Task: estimate the M05-2X result for BaGa₂SiN₄ (No. 121).
Answer: calculated direct gap Eg,dir 4.727 eV

Task: estimate the DD-RSH-CAM result for Sr2AgAuO4 (C2/m).
Answer: calculated direct gap Eg,dir 2.360 eV

Q: What does LDA give for InGa2P3 (I-4m2) (at 2 GPa)?
A: The calculated direct gap Eg,dir is 1.265 eV.

Task: estimate the r2SCAN0 result for Hf₃S₂Se₃Te (No. 8).
Answer: calculated direct gap Eg,dir 1.600 eV

Task: estimate the GW (G0W0@r2SCAN) result for Ba4BiAsO8 (Cmmm).
Answer: calculated direct gap Eg,dir 3.379 eV

Task: estimate the r²SCAN result for BGaAlP₃ (No. 156).
Answer: calculated direct gap Eg,dir 1.303 eV

Q: What does CAM-B3LYP give for CsKAuBi (Ama2)?
A: The calculated direct gap Eg,dir is 3.740 eV.

Q: What does HSE06 give for Al₅C₃N (No. 186) (+1% [112̄0] uniaxial strain, lateral dimensions fixed)?
A: The calculated direct gap Eg,dir is 2.544 eV.

Task: estimate the RS-DDH result for Ag₄Au₂TaNbS₈ (No. 115) (under biaxial strain of -3% in the (001) plane, other dimensions fixed).
Answer: calculated direct gap Eg,dir 2.918 eV

Task: estimate the HSE06 result for BaCaAsBr (R-3m) (on the lattice of BaCaSbBr).
Answer: calculated direct gap Eg,dir 2.627 eV

Q: What does B1WC give for Sc3InAlN5 (R3m)?
A: The calculated direct gap Eg,dir is 2.817 eV.

Task: estimate the PBEsol result for AgAu₂TeSe₃Cl (No. 8).
Answer: calculated direct gap Eg,dir 0.638 eV

Q: What does revPBE0 give for the barium sulfide BaS₃ (No. 113) (+0.5% equibiaxial strain in (001))?
A: The calculated direct gap Eg,dir is 3.305 eV.
Experimentally, BaS3 (P-421m) has an optical gap of 2.6 eV (give or take 0.1, at room temperature, from a Tauc plot of transmittance, on a polycrystalline film).

Task: estimate the PBEsol result for CdZn5Te6 (P3m1) (on the lattice of MgZn5Te6).
Answer: calculated direct gap Eg,dir 0.940 eV

Q: What does HSE06 give for Li₂HgSnSeTe₃ (No. 8) (+0.8% uniaxial deformation along [010])?
A: The calculated direct gap Eg,dir is 1.228 eV, the strain energy is 0.274 meV atom⁻¹ and the σ_uniaxial (tensile > 0) is 0.351 GPa.

Task: estimate the HSE06 result for the magnesium cadmium sulfide MgCd₃S₄ (No. 215).
Answer: calculated direct gap Eg,dir 2.645 eV

Task: estimate the HSE06 result for RhNbO4 (Cmmm) (remark: doubtful).
Answer: calculated direct gap Eg,dir 0.916 eV

Q: What does WC give for Cs2CdGeCl6 (Fm-3m)?
A: The calculated direct gap Eg,dir is 2.519 eV.

Task: estimate the HSE06 result for HfSnGe₂O₈ (No. 65).
Answer: calculated direct gap Eg,dir 3.701 eV

Q: What does GW (G0W0@PBE) give for beta-cristobalite SiO₂ (No. 122) (+4.5% equibiaxial strain in (110))?
A: The calculated direct gap Eg,dir is 8.503 eV.
As measured, unstrained SiO2 (P42/mnm) has an optical gap of 8.75 eV (single crystal, 290 K, optical absorption threshold).

Task: estimate the DD-PBE0 result for Cs4KF5 (I4).
Answer: calculated direct gap Eg,dir 10.28 eV

Task: estimate the HISS+SOC result for BaYAgSe3 (Cmcm).
Answer: calculated direct gap Eg,dir 2.639 eV

Q: What does HSE06 give for the thallium zirconium bromide Tl₂ZrBr₆ (No. 12)?
A: The calculated direct gap Eg,dir is 3.722 eV.

Task: estimate the GW (G0W0@r2SCAN) result for the tungsten molybdenum telluride WMo₃Te₈ (No. 44) (-1.5% equibiaxial strain in (010)).
Answer: calculated direct gap Eg,dir 1.200 eV

Q: What does GW (G0W0@HSE06) give for SICl (No. 1)?
A: The calculated direct gap Eg,dir is 3.495 eV.

Q: What does PBEsol give for GaB₂As₂Sb (No. 156)?
A: The calculated direct gap Eg,dir is 0.296 eV.

Q: What does HSE06 give for alpha-SnS (Pnma)?
A: The calculated direct gap Eg,dir is 1.691 eV.
Experiment gives it a smallest direct gap of 1.5 eV (orthorhombic alpha).

Task: estimate the HSE06 result for Mg3ZnO4 (P-6m2) (+1% uniaxial strain along [11-20]).
Answer: calculated direct gap Eg,dir 4.513 eV

Task: estimate the HSEsol result for 2H-MoTe₂ (No. 194) (applied [11̄00]–[0001] shear of +1.5%).
Answer: calculated direct gap Eg,dir 1.406 eV
As measured, unstrained MoTe2 (P63/mmc) has a smallest direct gap of 1.03 eV (room-temperature photoluminescence).

Q: What does LDA give for Sc2S3 (R-3c)?
A: The calculated direct gap Eg,dir is 1.493 eV.
As measured, Sc2S3 (Fddd) has a band gap of 2.8 eV.

Q: What does HSE12s give for SbInS₃ (No. 161)?
A: The calculated direct gap Eg,dir is 1.881 eV.

Task: estimate the HSE06 result for Ca4PbTe5 (I4/mmm) (+3.6% shear strain between [100] and [001]).
Answer: calculated direct gap Eg,dir 1.707 eV, strain energy 2.366 meV atom⁻¹ and shear stress σs 0.639 GPa